DFT results

crystal & symmetry & functional & average volume per atom [Å³/atom] & experimental value \\
\hline
IrNiTa & Imm2 & r2SCAN meta-GGA & 14.2 & - \\
Cl$_6$MgMn$_2$ & C2/m & r2SCAN+rVV10 & 22.4 & - \\
Li$_2$Mg$_5$Ni$_3$O$_{10}$ & P$\bar{1}$ & r2SCAN meta-GGA & 8.9 & - \\
NbVP2S6 & C2 & r2SCAN meta-GGA & 20.6 & - \\
Cl$_6$MnPdRb$_2$ & P4/mmm & r2SCAN+U+rVV10 & 24.6 & - \\
Cl$_4$MnSr & I4$_1$/a & r2SCAN+U & 26.4 & - \\
AuNaS$_2$Zn & Pccm & r2SCAN+rVV10 & 21.2 & - \\
AgCs$_2$Se$_4$Ta & Imm2 & r2SCAN+rVV10 & 34.3 & - \\
silicon dioxide & I4/mmm & r2SCAN meta-GGA & 21.4 & SiO2 (P3221): volume = 12.55 Å³/atom (diffraction) \\
CuLiS & P4/nmm & r2SCAN meta-GGA & 14.4 & - \\
BrCuHgSe & Pmma & r2SCAN+rVV10 & 25.4 & volume = 25.45 Å³/atom (diffraction) \\
SrTlBi2 & P4/mmm & r2SCAN meta-GGA & 32.2 & - \\